DFT results

- LaLuSc2O6 [P-3m1, #164], +1% biaxial strain in the (0001) plane, other dimensions held: r2SCAN orientationally averaged effective hole mass (harmonic average) 1.997 m₀, strain energy 2.785 meV atom⁻¹, avg. in-plane stress (+ = tension) 3.540 GPa
- Ba3SrZr2Pb2O12 [I4mm, #107]: SevenNet-0 (machine-learned potential) formation enthalpy -2.48 eV atom⁻¹
- InSe, two-dimensional crystal: r2SCAN electron affinity 4.27 eV
- ZrGeO4 [Cmmm]: PBE orientationally averaged effective hole mass (harmonic average) 1.738 m₀
- beta-GaSe [P63/mmc, #194], started as P63/mmc: LDA formation enthalpy -0.55 eV atom⁻¹; vs expt.: GaSe (P-6m2): formation enthalpy = -159 kJ/mol (298 K)
- Fe5Co4Pd [P4/m, #83]: PBE magnetic moment per atom 2.11 Bohr magnetons per atom
- FeCoB [Amm2, #38], -1.5% uniaxial strain along [100]: PBE cell volume per atom 8.8 Å^3/atom
- In3Ga3WO12 [R3]: PBE electron effective mass m* 0.26 m₀
- HfVSe4 [P4/mmm, #123]: PBE lattice parameter a 4.539 Å, c 6.392 Å, ρ_calc 6.876 g cm⁻³, mean nearest-neighbor separation 2.756 Å
- Zr3As [P63/mmc, #194]: PBEsol cell volume per atom 19.5 Å^3/atom
- Mo4S3Se5 [P3m1, #156]: PBE+D3(BJ) theoretical smallest direct gap 1.131 eV
- CuF2, two-dimensional crystal, +1.2% biaxial strain in its plane: rSCAN IP 8.02 eV
- MnFe3N [P4/mmm, #123]: SevenNet-l3i5 (machine-learned potential) cell volume per atom 10.4 Å^3/atom
- YAl2Ge2 [P-3m1]: PBEsol ρ_0λ along c 90.36 10⁻¹⁶ Ω m²
- WS2, two-dimensional crystal: revPBE electron affinity 3.88 eV
- Y3In5N8 [Cmm2, #35]: PBE theoretical energy gap 1.18 eV